Simulation summary

orthorhombic BaIrIn4 in Pmma, no. 51 was studied in r2SCAN meta-GGA, where its unit-cell edge length a equals 8.678 angstrom, its b-axis length equals 4.432 angstrom, its c equals 7.994 angstrom, its density equals 8.521 g/cc, its mean NN distance equals 2.875 angstrom and its average distance between In and its 2 nearest neighbours equals 2.813 angstrom. Experiment gives it a = 8.642, b = 4.396, c = 7.906 Å (273 K, diffraction, on the paper's own axes).
Within optB88-vdW, the Ga_{i} (q = 0) defect in triclinic Ga6P2AsSb3 in P1, no. 1 (24-atom host supercell, chemical potentials taken from the elemental phases) (remark: doubtful: it includes the strain energy of another functional's geometry) is found to have a formation energy E_f of 1.9 eV.
Ge substituting for Al in LaAg6Al2 in P4/mmm (1 in 8) was studied in r2SCAN+SOC (remark: doubtful: it includes the strain energy of another functional's geometry), where its substitutional energy equals -0.4 eV.
Within HSE06 hybrid DFT, a thin (10-10)-oriented layer of Be3N2 (approximately 7 Å thick, with Mg on the outermost Be sites) is found to have an IP of 3.7 eV.
The In_{Sr} defect (12-fold site) in n = 2 Ruddlesden–Popper Sr3Ti2O7 (substitution level 1/6) was studied in r2SCAN meta-GGA, where its unit-cell edge length a equals 3.925 angstrom, its c equals 20.40 angstrom, its doped-site bond distance d_avg, averaged over the 12 nearest neighbours equals 2.810 angstrom and its lattice volume change on a per-atom basis equals 0.914 %.
The Co_{Pd} defect in rhombohedral Pd2Sn4Sb in R-3m, no. 166 (substitution level 1/8) was studied in DFT (PBEsol), where its DOS within ~0.4 eV of E_F equals 0.506 states/eV per atom.
Within r2SCAN+rVV10, a (010) slab of double perovskite In2MnNiO6 (8.0 Å thick film) is found to have a conduction band minimum below the vacuum level of 5.0 eV.
orthorhombic BaAuIn3 in Fmm2, no. 42 was studied in r2SCAN meta-GGA, where its volume equals 28 A^3/atom.
Within PET-OMAD-S (machine-learned potential), hexagonal ScPd6PbGe in P-6, no. 174 is found to have a B_0 of 142 GPa.
Within r2SCAN meta-GGA, a thin (11-20)-oriented layer of Fe6Co (~10 Å thick ({321} of the parent cubic lattice), outermost Fe replaced by Mn) is found to have a DOS within ~0.2 eV of E_F of 0.557 states/eV per atom, an electron spin polarization in an energy window around E_F of -50.38 % and a maximum atom-resolved spin moment of 3.822 μB.
tetragonal ordered IrIn0.5Ga0.5 in P4/mmm, no. 123 was studied in DFT (PBEsol), where its DOS within ~0.4 eV of E_F equals 0.332 states/eV per atom.
Within DFT (PBEsol), a (10-10) slab of rhombohedral Sc4IrCu2Al in R-3m, no. 166 (4.0 Å thick film) is found to have a WF of 3.3 eV.
Within HSE06 hybrid DFT, Ir substituting for Co in MgTaRuCo in F-43m (1 in 8) is found to have a substitutional energy of -1.9 eV.
hexagonal RhZn2Ga in P6_3/mmc, no. 194 was studied in DFT-LDA, where its DOS within ~0.2 eV of E_F equals 0.457 states/eV per atom.
Within TM, a (10-10) film of YbZnPb (about 8 Å thick, with Hg for the outermost Zn) is found to have a WF of 4.4 eV.
TiTaSn in I4/mmm was studied in r2SCAN meta-GGA, where its DOS within ~0.2 eV of E_F equals 0.559 states/eV per atom.